Calculated properties

tetragonal LaGa₃Al (I4mm, #107) / r²SCAN+rVV10+SOC / D(E) averaged from about 0.2 eV below to about 0.2 eV above EF: 0.327 states/eV per atom
cubic ordered Hf₀.₅Ti₀.₅Ru (Fm3̄m, #225), +2.4% (001) biaxial strain, out-of-plane dimension fixed / HSE (remark: doubtful) / ⟨vF⟩: 4.920 10⁵ m/s
La5YO9 (P3m1) / GGA-PBEsol / isotropically averaged refractive index n(λ → ∞): 2.200 / ne − no: -0.022
LiInSe2 (P-4m2) / DFT-LDA / calculated energy band gap: 1.04 eV; vs lab value: LiInSe2 (Pna21): band gap = 2.8 eV (295 K, optical absorption)
orthorhombic Sr₂ZnO₃ (Pnma, #62) / GGA-PBEsol / calculated energy band gap: 2.69 eV
tetragonal Ca₂MgNSb (P4/mmm, #123) / DFT-LDA / average volume per atom: 19.7 Å³ per atom
Hg6BeS2Se5 (R3m) / MACE-MPA-0+D3(BJ) (machine-learned potential) / average volume per atom: 26.6 Å³ per atom
K3AlP2 (Ibam), +2.4% biaxial strain in the (001) plane, other dimensions held / GGA-PBEsol / strain energy per atom: 5.021 meV atom⁻¹ / ⟨σ∥⟩ (tension positive): 1.111 GPa
cubic NiIr₇ (Fm3̄m, #225) / GGA-PBEsol / net magnetic moment μ: 0.25 Bohr magnetons per atom
InCuHgSiS4 (I-4), on the lattice of AgCuHgSiS4 / r²SCAN / mean nearest-neighbour (NN) spacing: 2.251 Å / mean distance between the indium site and the 4 closest atoms: 2.724 Å
trigonal LiZrSe₂ (P3̄m1, #164) / HSE / lowest Γ-point phonon frequency excluding acoustic modes (imaginary reported as negative): 145.8 cm-1
rhombohedral WVTe₄ (R3m, #160), with the lattice vectors of WMoTe₄ / TM / net magnetic moment μ: 0.16 Bohr magnetons per atom
LaRh2Si2N (I4/mmm) / GGA-PBEsol / elastic stiffness coefficient c33: 348.8 GPa / elastic stiffness coefficient c44: 69.94 GPa / ν_VRH: 0.308 / isotropic aggregate VP: 6.219 km/s / transverse elastic wave velocity in the polycrystal: 3.273 km/s / Debye temperature derived from elastic moduli: 436.0 K
AlN (Fm-3m), -3% biaxial strain in the (110) plane / GGA-PBEsol (remark: without LO-TO splitting) / highest optical phonon frequency at Γ: 590 cm-1; vs lab value: AlN (F-43m): highest zone-centre phonon = 646 cm⁻¹ (film, infrared spectroscopic ellipsometry)
monoclinic BeCdSeTe (Cc, #9) / GGA-PBEsol / average distance d_avg from Be to the 4 nearest atoms: 2.341 Å / average distance d_avg from Cd to the 4 nearest atoms: 2.716 Å
Ag4TeSe (P4mm) / HSEsol / calculated energy band gap: 1.69 eV